Simulation summary

PBEsol predicts that cubic TiNiZnIn [F-43m] has an atomic volume of 14.7 A^3/atom.
rev-vdW-DF2 predicts that the (11-20) surface of Mg3Pd4Al2 [P-3m1] (8.7 Å film) (remark: doubtful: it includes the strain energy of another functional's geometry) has a surface formation energy of 1.20 J m-2.
HSEsol+SOC gives the (100) surface of Ir2Pt [I4/mmm] (8.2 Å film) a work function Φ of 5.25 eV.
r2SCAN+rVV10 predicts that neutral Ge on the In site in trigonal Ge2BiInTe5 [P3m1] (36-atom cell) has a DOS within ~0.4 eV of E_F of 0.210 states/eV per atom.
HISS gives Ag on the Zn site in monoclinic Sr2ZnTeO6 [C2/m] (1 in 4) (remark: doubtful) a calculated widest band gap in the vicinity of the Fermi level of 2.801 eV. In the lab, undoped Sr2ZnTeO6 (C2/m) shows a band gap of 4.14 eV (powder, 298 K, diffuse reflectance).
r2SCAN gives Cs on the Ba site (next to 6 Ba, 3 Pt and 4 Si) in orthorhombic Ba2PtSi [Amm2] (1 in 16) a unit-cell edge length a of 4.515 angstrom, a lattice parameter b of 5.164 angstrom, a lattice constant c of 10.86 angstrom, an average bond length at the dopant site (13 nearest neighbors) of 3.813 angstrom and a ΔV/V (per-atom volumes) of 0.814 %.
r2SCAN predicts that the (100) face of tetragonal germanium [P42/mnm] (11.2 Å film, hydrogen-capped) has a valence band maximum below the vacuum level of 5.20 eV.
LDA predicts that monoclinic ordered Ba0.5Sr0.5HBr2 [Pm] (remark: doubtful: it includes the strain energy of another functional's geometry) has a formation enthalpy of -1.87 eV atom⁻¹.
r2SCAN predicts that trigonal NiCuIn3 [P3m1] has a unit-cell edge length a of 4.463 angstrom and a lattice constant c of 5.291 angstrom.
HSE06 gives the (100) face of tetragonal MnCo3 [I4/mmm] (3.5 Å film) a calculated energy band gap of 0.00 eV.
vdW-DF2 gives HfZrCo2Zn2 [Pm] a DOS within ~0.4 eV of E_F of 0.604 states/eV per atom.
HSE03 gives the (11-20) face of rhombohedral dichromium carbide [R-3m] (4.1 Å film) (remark: doubtful: it includes the strain energy of another functional's geometry) a surface formation energy of 3.45 J m-2.
SOGGA11 predicts that tetragonal Pt3CuNiAl3 [I4mm] (remark: doubtful: it includes the strain energy of another functional's geometry) has a mixing enthalpy with respect to P4mm Pt3Cu2Al3 and P4mm Pt3Ni2Al3 of 1.808 meV/atom.
PET-OMat-S (machine-learned potential) predicts that the (001) face of cubic RuAl12 [Im-3] (11.2 Å film) has a surface formation energy of 1.01 J m-2.
r2SCAN+D4 gives tetragonal Rb2TeO2F4 [I4/m] an atomic volume of 18.6 A^3/atom.
HSE06 predicts that a neutral missing Ta atom in monoclinic Ta2RuSi2 [C2/m] (30-atom cell, from the pure elements) (remark: doubtful: it includes the strain energy of another functional's geometry) has a defect formation energy of 3.11 eV.
r2SCAN gives monoclinic NbW2Mo8 [C2/m] a DOS within ~0.4 eV of E_F of 0.512 states/eV per atom.
BEEF-vdW predicts that Br on the O site (2-fold site) in beta-zinc molybdate (1 in 16) has a total magnetization of the cell of 1 μB and a max. atomic spin moment m_s of 0.777 μB.
PBEsol predicts that tetragonal CoPt4Ni4 [I4/mmm] has a DOS within ~0.4 eV of E_F of 1.387 states/eV per atom, a spin polarization near the Fermi level of -49.98 % and a max. atomic spin moment m_s of 1.837 μB.
HSE06 gives monoclinic GaAl2In2BP6 [Cm] (remark: doubtful: the cell and its end members may not have kept one structure) a mixing enthalpy with respect to Cm GaAl4BP6 and Cm GaIn4BP6 of -5.261 meV/atom.
rev-vdW-DF2 gives the (10-10) face of hexagonal ZrIrP [P-62m] (11.0 Å film) a work function Φ of 3.50 eV.
r2SCAN predicts that tetragonal Y2PdAg [P4/mmm] has a formation enthalpy of -0.62 eV atom⁻¹.
r2SCAN predicts that the (100) face of orthorhombic ordered In0.5Al0.5As0.5Sb0.5 [Pmn21] (19.5 Å film) has a surface formation energy of 0.54 J m-2.
PET-OMat-S (machine-learned potential) gives orthorhombic ordered Re3Fe3Al0.5Ga1.5 [Fmm2] a B_0 of 195 GPa.